{"compound": "tetragonal BeHg4Te5", "space_group": "I-4", "method": "PET-OMAD-S+D3(BJ) (machine-learned potential)", "volume per atom [Å^3/atom]": 30}
{"compound": "tetragonal Zr4Ta4ZnAu3", "space_group": "I4mm", "method": "PBEsol", "volume per atom [Å^3/atom]": 18}
{"compound": "Hf2MnPd", "space_group": "Fm-3m", "method": "r2SCAN", "volume per atom [Å^3/atom]": 17}
{"compound": "A-type yttria", "system": "+2.4% biaxial strain in the (0001) plane", "method": "PET-MAD-S 1.6 (machine-learned potential)", "volume per atom [Å^3/atom]": 14, "measured": "unstrained Y2O3 (Ia-3): volume = 14.87 Å³/atom (diffraction)"}
{"compound": "monoclinic ordered Rb0.5Cs0.5AgAuP", "space_group": "C2", "method": "PET-OMat-S (machine-learned potential)", "volume per atom [Å^3/atom]": 34}
{"compound": "trigonal CaScCu2Pb2", "space_group": "P-3m1", "system": "+0.5% biaxial strain in the (0001) plane", "method": "SevenNet-0 (machine-learned potential)", "volume per atom [Å^3/atom]": 23}
{"compound": "Hf3NbBi2P2", "space_group": "P3m1", "method": "HSE06", "volume per atom [Å^3/atom]": 21}
{"compound": "Y2ScInN4", "space_group": "Cmmm", "system": "+2.4% biaxial strain in the (001) plane", "method": "TM", "volume per atom [Å^3/atom]": 14}
{"compound": "tetragonal Sr2ScTaO6", "space_group": "I4/m", "method": "PBEsol", "volume per atom [Å^3/atom]": 13}
{"compound": "monoclinic Ga2SbS", "space_group": "C2/m", "method": "PBEsol", "volume per atom [Å^3/atom]": 20}
{"compound": "trigonal ordered Sn0.5Ge0.5C2", "space_group": "P3m1", "method": "HSE06", "volume per atom [Å^3/atom]": 11}
{"compound": "Pd", "space_group": "Fm-3m", "system": "-0.8% uniaxial strain along [111]", "method": "EAM (force field)", "volume per atom [Å^3/atom]": 15, "measured": "unstrained Pd (Fm-3m): volume = 14.71 Å³/atom (diffraction)"}
{"compound": "NiAs-type niobium monosulfide", "system": "-1% uniaxial strain along [1-100]", "method": "mBEEF", "volume per atom [Å^3/atom]": 15, "measured": "unstrained NbS (P63/mmc): volume = 15.42 Å³/atom (diffraction)"}
{"compound": "tetragonal xenon difluoride (XeF2)", "space_group": "I4/mmm", "method": "rVV10", "volume per atom [Å^3/atom]": 21}
{"compound": "rhombohedral ordered AlP0.2As0.2Sb0.6", "space_group": "R3m", "method": "PET-OMat-S (machine-learned potential)", "volume per atom [Å^3/atom]": 27}
{"compound": "orthorhombic ordered Hg0.25Mg0.5Zn0.25Se0.25Te0.75", "space_group": "Amm2", "method": "r2SCAN", "volume per atom [Å^3/atom]": 31}
{"compound": "2H-tungsten disulfide", "system": "at 2 GPa", "method": "rev-vdW-DF2", "volume per atom [Å^3/atom]": 17, "measured": "WS2 (P63/mmc) at ambient pressure: volume = 17.68 Å³/atom (diffraction)"}
{"compound": "tetragonal Sr2CaAlN3", "space_group": "P4/mmm", "method": "PBEsol", "volume per atom [Å^3/atom]": 18}
{"compound": "orthorhombic Si6Sn2CGe3", "space_group": "Fmm2", "method": "HSE06", "volume per atom [Å^3/atom]": 22}
{"compound": "rhombohedral ordered SnS0.2Se0.6Te0.2", "space_group": "R3m", "system": "-0.75% uniaxial strain along [0001]", "method": "PBEsol", "volume per atom [Å^3/atom]": 27}
{"compound": "tetragonal Ta4CoSi", "space_group": "I422", "method": "SG4", "volume per atom [Å^3/atom]": 16}
{"compound": "monoclinic Sc2GaN3", "space_group": "C2/m", "method": "PET-OMAD-S (machine-learned potential)", "volume per atom [Å^3/atom]": 11}
{"compound": "tetragonal ordered Mg0.25Cd0.5Hg0.25S", "space_group": "I-42m", "method": "PET-OMAD-S (machine-learned potential)", "volume per atom [Å^3/atom]": 24}
{"compound": "BaAg2InSn", "space_group": "Imm2", "method": "PBEsol", "volume per atom [Å^3/atom]": 26}
{"compound": "trigonal CaScAu2Ga2", "space_group": "P-3m1", "method": "BEEF-vdW", "volume per atom [Å^3/atom]": 21}
{"compound": "orthorhombic In2Ga4AlP7", "space_group": "Imm2", "method": "PBEsol", "volume per atom [Å^3/atom]": 22}
{"compound": "monoclinic aluminium sulfide (Al2S3)", "space_group": "C2/m", "method": "LDA", "volume per atom [Å^3/atom]": 18}
{"compound": "cubic double perovskite strontium aluminum niobate", "system": "-1% biaxial strain in the (001) plane", "method": "r2SCAN", "volume per atom [Å^3/atom]": 12}
{"compound": "trigonal Mg6Ir2Au", "space_group": "P-3m1", "method": "PET-OMAD-S (machine-learned potential)", "volume per atom [Å^3/atom]": 17}
{"compound": "Nb3W5", "space_group": "P4/mmm", "method": "PBEsol", "volume per atom [Å^3/atom]": 16}
{"compound": "rhombohedral SrCu2Ag3", "space_group": "R3m", "method": "PBEsol", "volume per atom [Å^3/atom]": 18}
{"compound": "cubic CaYPt2", "space_group": "Fm-3m", "method": "r2SCAN", "volume per atom [Å^3/atom]": 21}